orthorhombic SnGe (space group #69) was studied in DFT (r2SCAN), where its density of electronic states g(E) within roughly 0.2 eV on either side of the Fermi level equals 0.343 states/eV per atom and its mean Fermi velocity ⟨vF⟩ equals 9.613 10⁵ m/s.
trigonal HfZrN2 (space group #156) was studied in PET-MAD-S 1.6 (machine-learned potential), where its volume per atom equals 11.8 Å3/atom.
Within PET-OMAD-S (machine-learned potential), monoclinic La2Pd2ZnSn (space group #7) (remark: without LO-TO splitting) is found to have a highest Γ-point phonon frequency of 194 cm⁻¹.
Within LDA (VWN), ReO3-type ScF3 is found to have a computed minimum vertical band gap of 6.518 eV.
Within DFT (PBEsol), YNiO3 (space group R3c) (on the lattice of BiNiO3) is found to have an avg. NN distance rNN of 2.025 Å and an average Y-site bond length (6 nearest neighbors) of 2.334 Å.
hexagonal MoWTe4 (space group #187) was studied in DFT (LDA), where its volume per atom equals 24.0 Å3/atom.
monoclinic GeSi3O8 (space group #5) (at 4 GPa) was studied in DFT (PBEsol), where its volume per atom equals 12.3 Å3/atom.
beta-Li3PO4 ((100) in-plane biaxial strain of -0.75%) was studied in PET-MAD-S 1.6 (machine-learned potential), where its volume per atom equals 9.5 Å3/atom. Experiment gives unstrained Li3PO4 (Pmn21) a volume of 9.72 Å³/atom (diffraction).